Q: What does EAM (force field) give for L12 AgAu3 (Pm-3m, no. 221)?
A: The mixing energy relative to Au and Ag in the Fm-3m structure is -3.975 meV atom⁻¹.

Q: What does PET-OMat-S (machine-learned potential) give for As_S in ordered SnSe0.5S1.5 (R-3m, no. 166) (1 in 12)?
A: The substitutional energy is 1.5 eV.

Task: estimate the revPBE result for MoGeSi(110) (I4mm, no. 107) (9.2 Å film).
Answer: work function φ 4.2 eV

Task: estimate the DFT-r2SCAN result for 3C-silicon carbide.
Answer: theoretical largest energy gap near the Fermi level 1.757 eV and theoretical gap between the highest occupied and lowest unoccupied levels 1.757 eV
As measured, it has a band gap of 2.3 eV.

Q: What does DFT-PBE give for B1 lead selenide?
A: The average volume per atom is 30 A^3/atom.
In the lab, it shows a volume of 28.67 Å³/atom (298 K, diffraction).

Task: estimate the PBE+D3 result for neutral H_i in ordered In2Te2.5S0.5 (Cm, no. 8) (30-atom cell).
Answer: theoretical largest energy gap near the Fermi level 0.527 eV and theoretical gap between the highest occupied and lowest unoccupied levels 0.000 eV

Q: What does revPBE+D3(BJ) give for beta-NaFeO2-type zinc germanium nitride(100) (8.2 Å film)?
A: The VBM depth below vacuum is 5.4 eV.

Task: estimate the SCAN result for neutral H_i in Ge3C (P3m1, no. 156) (36-atom cell).
Answer: D(E) averaged from about 0.4 eV below to about 0.4 eV above E_F 0.188 states/eV per atom